DFT results

hybrid DFT (HSE06) predicts that marcasite iron(II) disulfide in No. 58 (uniaxial [001] strain of +3%, laterally clamped) has a calculated energy band gap of 2.19 eV.

PBE+SOC predicts that cubic calcium fluoride has a calculated energy band gap of 7.41 eV. When it is measured, the band gap is 12.0 eV (approximate value).

HSE06+D3(BJ) predicts that trigonal BeZnSeTe in No. 156 has a calculated energy band gap of 2.42 eV.

DFT (LDA) gives cubic Li2AgPb in No. 216 a calculated energy band gap of 0.00 eV.

GLLB-SC predicts that rock-salt strontium selenide (at p = 8 GPa) has a calculated energy band gap of 3.62 eV. Measurements on SrSe (NaCl type, Fm-3m) at ambient pressure find an optical gap of 3.73 eV (300 K, absorption edge).

DFT-PBEsol gives bcc lithium metal (ε_biax = -1.5% in the (001) plane) a calculated energy band gap of 0.00 eV. When unstrained Li (bcc, Im-3m) is measured, the band gap is 0 eV (a metal, no gap).

GFN1-xTB (tight binding) gives wurtzite SiGe in No. 186 (ε_biax = -0.8% in the (0001) plane) a calculated energy band gap of 0.48 eV. In experiments on Si0.5Ge0.5 (alloy, amorphous), the optical gap is 1.43 eV (film, hydrogenated a-Si,Ge:H, about 50 at.% Ge, magnetron sputtered, Tauc plot).

GLLB-SC predicts that HfPtSi in F-43m (+2.4% biaxial strain in the (001) plane) has a calculated energy band gap of 1.25 eV.

HSE06@PBE predicts that B3 aluminum arsenide (ε_[110] = +3%, uniaxial) has a calculated energy band gap of 1.87 eV. Measurements on unstrained AlAs (F-43m) find a band gap of 2.2 eV (0 K).

DFT-PBEsol predicts that rutile rhodium dioxide (-4.5% (110) biaxial strain, out-of-plane dimension fixed) has a calculated energy band gap of 0.00 eV.

GW (G0W0@PBE) gives cubic Na3LiCl4 in No. 221 a calculated energy band gap of 8.16 eV.

PBEsol+D3 predicts that cubic In3GaSb4 in No. 215 has a calculated energy band gap of 0.00 eV.

DFT (LDA) predicts that zinc-blende boron phosphide has a calculated energy band gap of 1.15 eV. As measured, it has a band gap of 2.0 eV (adamantine, 300 K).

hybrid DFT (HSE06) gives β-magnesium silicide (ε_biax = -1.6% in the (001) plane) a calculated energy band gap of 0.47 eV. In the lab, unstrained Mg2Si (antifluorite, Fm-3m) shows a band gap of 0.77 eV (0 K, indirect).

HSE06@PBE predicts that wurtzite ZnS in P63mc (-3% biaxial strain in the (11-20) plane, other dimensions held) has a calculated energy band gap of 3.79 eV. In experiments on unstrained ZnS (2H, P63mc), the band gap is 3.91 eV (2 K, gap at Gamma).

B3LYP gives hexagonal LaScO3 (lanthanum scandate) in No. 187 (at p = 1.5 GPa) a calculated energy band gap of 3.30 eV. Measurements on LaScO3 (Pnma) at ambient pressure find a band gap of 6.0 eV (onset of optical conductivity).

DFT-PBEsol gives rhombohedral ScAlN2 in No. 160 a calculated energy band gap of 2.94 eV.

HSE06@PBE gives CdCl2 in R-3m a calculated energy band gap of 4.75 eV. Experiment gives it a band gap of 6.4 eV (single crystal, near-normal-incidence reflectance).

GW (G0W0@PBE) gives Na3VSe4 in I-43m a calculated energy band gap of 1.84 eV.

DFT-PBE predicts that CuAu-ordered Ga2PAs in P-4m2 (+2.25% biaxial strain in the (001) plane, other dimensions held) has a calculated energy band gap of 0.74 eV. When unstrained GaP0.5As0.5 (alloy, F-43m) is measured, the band gap is 2.05 eV.

DFT-PBEsol gives CaF2-type PtGa2 (ε_biax = -2% in the (110) plane) a calculated energy band gap of 0.00 eV. Experimentally, unstrained PtGa2 (CaF2 type, Fm-3m) has a band gap of 0 eV (a metal, no gap).

GW (G0W0@PBE) predicts that gamma-copper(I) bromide in No. 216 (at p = 0.5 GPa) has a calculated energy band gap of 1.32 eV. In experiments on CuBr (cubic, F-43m) at ambient pressure, the band gap is 2.94 eV (293 K).

r²SCAN+D4 gives antifluorite Na2S in Fm-3m (+2% biaxial strain in the (001) plane, other dimensions held) a calculated energy band gap of 3.01 eV.

hybrid DFT (HSE06) gives CuAu-ordered GaAlN2 a calculated energy band gap of 4.17 eV.

PBE+D3(BJ) gives c-boron arsenide (ε_biax = -3% in the (001) plane) a calculated energy band gap of 0.84 eV. When unstrained BAs (cubic (zinc blende), F-43m) is measured, the band gap is 1.82 eV (single crystal, 300 K, UV-visible absorption).

hybrid DFT (HSE06) gives tetragonal SrCaO2 in No. 123 a calculated energy band gap of 4.92 eV.

DFT (LDA) gives tetragonal Sr2Bi in No. 139 (fixed Ca2Bi cell) a calculated energy band gap of 0.00 eV.

DFT-PBE predicts that trigonal CdZnTe2 in No. 156 has a calculated energy band gap of 0.62 eV.

DFT-PBEsol gives hexagonal TaHf2N3 in No. 187 a calculated energy band gap of 0.00 eV.

GW (G0W0@PBE) gives rhombohedral NaYS2 (sodium yttrium sulfide) in No. 166 a calculated energy band gap of 3.66 eV. Measurements on NaYS2 (R-3m) find a band gap of 4.01 eV (doped, band edge in photoluminescence excitation).

DFT-PBE predicts that tetragonal zirconium dioxide (ε_[110] = +3%, uniaxial) has a calculated energy band gap of 3.79 eV. Measurements on unstrained ZrO2 (tetragonal, P42/nmc) find a band gap of 5.8 eV.

DFT-PBE gives rock-salt sodium chloride in No. 225 (at p = 6 GPa) a calculated energy band gap of 5.69 eV. Measurements on NaCl (NaCl structure, Fm-3m) at ambient pressure find a band gap of 8.5 eV (approximate value).